Calculated properties

Experimentally, NaBS2 (R-3c) has a volume of 20.65 Å³/atom (diffraction).
Task: estimate the DFT-LDA result for orthorhombic NaBS2 (space group Pmc21, No. 26).
Answer: V/N 20 Å³/atom

In experiments on unstrained Cs2SiF6 (Fm-3m), a = 8.919 Å (298 K, powder X-ray diffractometer).
Q: What does DFT (PBEsol) give for Cs2SiF6 (space group Fm-3m) (-2% uniaxial strain along [111])?
A: The unit cell dimension a is 8.833 angstrom, the density ρ is 3.933 g/cm3, the avg. NN distance r_NN is 2.024 angstrom, the distance from fluorine to the closest atom in its first coordination shell is 1.708 angstrom, the longest F–neighbour distance in the first coordination sphere is 1.708 angstrom and the ⟨ε_⊥⟩ is 0.691 %.

Q: What does DFT (PBEsol) give for VTaO4 (space group I41md) (+2% biaxial strain in the (001) plane)?
A: The V/N is 11 Å³/atom.

Task: estimate the EAM (force field) result for CoAu2Cu (space group C2/m) (+2.25% shear strain between [100] and [010]).
Answer: E(ε) − E(0) 0.717 meV atom⁻¹ and stress in shear 0.710 GPa

Q: What does DFT-LDA give for GeSnS3Se (space group P3m1) (-3% biaxial strain in the (0001) plane)?
A: The computed bandgap energy is 0.0 eV.

Q: What does AM05 give for zeta phase FeZn13 (+1% biaxial strain in the (001) plane)?
A: The computed bandgap energy is 0.0 eV.

Experiment gives FeCO3 (R-3c) a = 4.689, c = 15.373 Å (siderite) and a density of 3.9 g/cm³ (siderite).
Q: What does DFT (PBEsol) give for siderite (FeCO3) (space group R-3c, No. 167)?
A: The unit cell dimension a is 4.679 angstrom, the lattice constant c is 14.87 angstrom, the density ρ is 4.093 g/cm3 and the avg. NN distance r_NN is 1.459 angstrom.

Task: estimate the DFT (PBE) result for ZrTiNb2N4 (space group C2/m) (+2% uniaxial strain along [100]).
Answer: unit cell dimension a 10.61 angstrom, lattice parameter b 3.104 angstrom, lattice constant c 5.395 angstrom, density ρ 7.218 g/cm3, avg. NN distance r_NN 2.176 angstrom and distance from titanium to the closest atom in its first coordination shell 2.147 angstrom

Q: What does PET-OMat-S (machine-learned potential) give for trigonal ordered ZrGe0.75Sn0.25 (space group P3m1, No. 156) (+2.4% biaxial strain in the (0001) plane)?
A: The E(ε) − E(0) is 8.338 meV atom⁻¹ and the mean in-plane stress (negative in compression) is 2.522 GPa.

Task: estimate the PBE+D3(BJ) result for orthorhombic MgCd2SnO4 (space group Amm2, No. 38) (-2% uniaxial strain along [010]).
Answer: hole effective mass m_h* harmonically averaged over directions 0.583 m₀, E(ε) − E(0) 1.795 meV atom⁻¹ and σ_uniaxial (tensile > 0) -1.300 GPa

Q: What does PBE+D3(BJ) give for tetragonal MgZrO3 (space group P4mm, No. 99)?
A: The density ρ is 3.808 g/cm3, the avg. NN distance r_NN is 2.010 angstrom, the unit cell dimension a is 3.896 angstrom and the mean distance between the zirconium site and the 5 closest atoms is 2.035 angstrom.

Measurements on YOH (fcc) find an optical gap of 3.6 eV (film, direct allowed transitions, approximate value).
Task: estimate the HSE06 hybrid DFT result for YOH (space group Fddd).
Answer: computed bandgap energy 3.4 eV